Computed values

## orthorhombic Ti2SiGe (#47)
PET-MAD-S 1.6 (machine-learned potential) results
V/N: 15.2 A^3/atom

## ThGa2 (I41/amd), -0.8% biaxial strain in the (001) plane
MACE-MPA-0 (machine-learned potential) results
V/N: 22.1 A^3/atom
experiment: unstrained ThGa2 (I41/amd): volume 22.10 Å³/atom (diffraction)

## GaAlP2 (P3m1), -1.5% uniaxial strain along [11-20]
PBE+D3 results
effective mass of electrons: 0.37 mₑ

## trigonal Ga2AlN3 (#156), at 12 gigapascals
PBE results
V/N: 10.7 A^3/atom

## tetragonal CaMgNH (#119)
HSE06@PBE results
calculated bandgap energy: 2.61 eV

## cubic In3Ge (#225)
PBE results
formation energy per atom: 0.10 eV/atom

## orthorhombic HFeSe2 (#58), biaxially strained by +4.5% in the (100) plane
PBE results
net spin moment: 0.24 μB/atom

## fluorite-type AuIn2
PBEsol results
V/N: 23.6 A^3/atom
experiment: volume 22.91 Å³/atom (diffraction)

## γ-ZrH
r2SCAN results
V/N: 13.1 A^3/atom
experiment: volume 13.01 Å³/atom (diffraction)

## rhombohedral Ru3Co2Ga5 (#166), biaxially strained by -1.5% in the (0001) plane
PBE results
energy relative to the unstrained structure: 6.758 meV/atom
average in-plane stress (tensile positive): -5.147 GPa

## orthorhombic BaSbBr (#43)
AM05 results
formation energy per atom: -1.10 eV/atom

## tetragonal LaPbAlNbO6 (#129)
r2SCAN results
formation energy per atom: -2.82 eV/atom